Gd2Tl (P63/mmc): calculated and measured properties

Lattice constant c
- calculated, GGA-PBEsol: 6.662 Å
- lab: 6.735 Å (diffraction)

Lattice constant a
- calculated, GGA-PBEsol: 5.367 Å
- lab: 5.399 Å (diffraction)

Volume
- calculated, GGA-PBEsol: 27.7 Å³/atom
- calculated, r²SCAN: 29.05 Å³/atom
- calculated, PET-OMat-S (machine-learned potential): 29.32 Å³/atom
- lab: 28.34 Å³/atom (diffraction)